{"compound": "GeO₄Si", "space_group": "P222₁", "system": "on the lattice of SnSiO4", "method": "HSE06 hybrid DFT", "computed smallest direct gap [eV]": 5.644}
{"compound": "bismuthyl fluoride", "space_group": "P6₃mc", "method": "HSE06 hybrid DFT", "computed smallest direct gap [eV]": 4.407, "expt.": "BiOF (P4/nmm): band gap = 3.4 eV"}
{"compound": "NaO₆Pb₂Sc", "space_group": "R3", "method": "HSE06 hybrid DFT", "computed smallest direct gap [eV]": 2.043}
{"compound": "HgLi₂O₄Pb", "space_group": "I-42m", "method": "r2SCAN meta-GGA", "remark": "doubtful: it relaxed to a cell whose proportions differ from the given one's by over 8%", "computed smallest direct gap [eV]": 0.738}
{"compound": "Rh2O3(II)-type gallia", "system": "+0.5% biaxial strain in the (010) plane", "method": "HSE06 hybrid DFT", "computed smallest direct gap [eV]": 4.441, "energy relative to the unstrained cell [meV/atom]": 0.621, "mean in-plane stress, positive in tension [GPa]": 2.113, "expt.": "unstrained Ga2O3 (β, monoclinic, C2/m): smallest direct gap = 4.76 eV"}
{"compound": "AgSiP", "space_group": "R3m", "method": "HSE06 hybrid DFT", "computed smallest direct gap [eV]": 1.738}
{"compound": "Na3Sc2AlSb3H3", "space_group": "R3", "method": "HISS+SOC", "computed smallest direct gap [eV]": 1.369, "hole mass (harmonic mean over directions) [m_e]": 0.756}
{"compound": "B₇Bi₃P₂Sb₂", "space_group": "R3m", "method": "HSE06 hybrid DFT", "computed smallest direct gap [eV]": 0.810}
{"compound": "zinc metatitanate", "space_group": "Cmc2₁", "method": "r2SCAN+D3(BJ)", "computed smallest direct gap [eV]": 2.856, "expt.": "ZnTiO3 (R-3): band gap = 3.06 eV"}
{"compound": "Mg3Cd3Se2Te4", "space_group": "P3m1", "system": "+0.5% biaxial strain in the (0001) plane", "method": "RS-DDH", "computed smallest direct gap [eV]": 1.979}
{"compound": "Ba₂KOP", "space_group": "P4/mmm", "method": "mBJ", "computed smallest direct gap [eV]": 1.284}
{"compound": "Au₃NbSe₃Te", "space_group": "R3m", "method": "HISS", "computed smallest direct gap [eV]": 2.317}
{"compound": "I₂Se₂Zr", "space_group": "C2/m", "method": "DD-r2SCANH", "computed smallest direct gap [eV]": 2.381}
{"compound": "HgZn3Se2Te2", "space_group": "Cm", "method": "PBEsol+D3(BJ)", "computed smallest direct gap [eV]": 0.149}
{"compound": "IrLaO₆Po", "space_group": "P312", "method": "HSE06 hybrid DFT", "computed smallest direct gap [eV]": 1.385}
{"compound": "zinc-blende aluminium arsenide", "space_group": "F-43m", "system": "+2% biaxial strain in the (111) plane", "method": "HSE06 hybrid DFT", "computed smallest direct gap [eV]": 2.440, "expt.": "unstrained AlAs (zinc blende, F-43m): smallest direct gap = 2.9 eV (photoresponse of surface barrier contact)"}
{"compound": "hexagonal magnesium boronitride", "method": "HSEsol", "computed smallest direct gap [eV]": 2.452}
{"compound": "IrPSe", "space_group": "P213", "method": "HSE06 hybrid DFT", "computed smallest direct gap [eV]": 2.785}
{"compound": "cinnabar CdTe", "space_group": "P3121", "method": "B1WC", "computed smallest direct gap [eV]": 1.065, "expt.": "CdTe (F-43m): band gap = 1.47 eV (300 K)"}
{"compound": "CuSSeY", "space_group": "P3m1", "method": "HSE06 hybrid DFT", "computed smallest direct gap [eV]": 2.821}
{"compound": "Al₂Ga₂N₅Y", "space_group": "R3m", "method": "MGGAC", "computed smallest direct gap [eV]": 2.711}
{"compound": "Ba₃O₈P₂", "space_group": "R-3m", "system": "+4.5% shear strain between [1-100] and [11-20]", "method": "HSE06 hybrid DFT", "computed smallest direct gap [eV]": 7.051}
{"compound": "AgAuF₆", "space_group": "R-3", "method": "HISS", "computed smallest direct gap [eV]": 3.487}
{"compound": "6H-lead diiodide", "space_group": "P3m1", "method": "HSE06 hybrid DFT", "computed smallest direct gap [eV]": 2.939, "expt.": "PbI2 (P-3m1): band gap = 2.3 eV"}